First-principles data

* SnSiO4 (Cc): SevenNet-0 (machine-learned potential) (remark: without LO-TO splitting) highest-frequency Γ mode without LO–TO splitting 1081 cm^-1
* HfPbSi2O8 (Imm2), at 5 GPa: SCAN electron effective mass 0.31 m_e
* rhombohedral AlBN2 (R3m), at 10 GPa: PET-OMat-S (machine-learned potential) atomic volume 8.0 A^3/atom
* cubic Pd (Fm-3m): DFT (PBE) atomic volume 15.3 A^3/atom [experimental value: volume 14.75 Å³/atom (diffraction)]
* monoclinic InAl2As2Sb (Cm): WC electron effective mass 0.05 m_e
* monoclinic ordered Ga0.8Al0.2P (Cm), +2% biaxial strain in the (001) plane: SevenNet-0 (machine-learned potential) E_strain 5.608 meV/atom, direction-averaged in-plane stress σ_ip (positive for tension) 2.209 GPa
* NiAg2Al5 (Pmm2): DFT (PBEsol) ΔH_f -0.11 eV per atom
* γ-InSe (R3m), +3% uniaxial strain along [0001]: DFT (LDA) theoretical E_g 0.28 eV [experimental value: unstrained InSe (rhombohedral, R3m): band gap 1.32 eV (indirect)]
* phenacite-type Ge3N4, started as P63: PET-OMat-S (machine-learned potential) ΔH_f -0.10 eV per atom [experimental value: Ge3N4 (phase not stated): formation enthalpy -63 kJ/mol]
* hexagonal Sn2InN (P63/mmc): LAK (remark: doubtful: it includes the strain energy of another functional's geometry) ΔH_f 0.47 eV per atom
* TaNbBi2 (C2): PET-OMat-S+D3(BJ) (machine-learned potential) Hill-averaged shear modulus G_H 41.08 GPa, Young's modulus E in the Hill approximation 111.2 GPa, VRH Poisson's ratio 0.354, aggregate compressional wave velocity V_P 3.771 km s⁻¹, polycrystalline transverse sound velocity 1.793 km s⁻¹, elastic-constant Debye temperature T_D 212.8 K
* 4H-SiC (P63mc), +1.5% biaxial strain in the (0001) plane: Vashishta (force field) atomic volume 10.5 A^3/atom [experimental value: unstrained SiC (R3m): volume 10.36 Å³/atom (diffraction)]
* tetragonal ordered Cs0.5Na0.5F (P4/mmm): DFT (PBE) bulk modulus 26 GPa
* monoclinic ordered W0.5Mo0.5Se3 (P21): DFT (LDA) DOS within ~0.4 eV of E_F 0.422 states/eV per atom
* trigonal Cu2GaAl2 (P3m1): PBE+D4 DOS within ~0.2 eV of E_F 0.311 states/eV per atom
* monoclinic LiYO2: GLLB-SC (remark: doubtful) directional harmonic mean hole mass ⟨1/m_h*⟩⁻¹ 1.581 m_e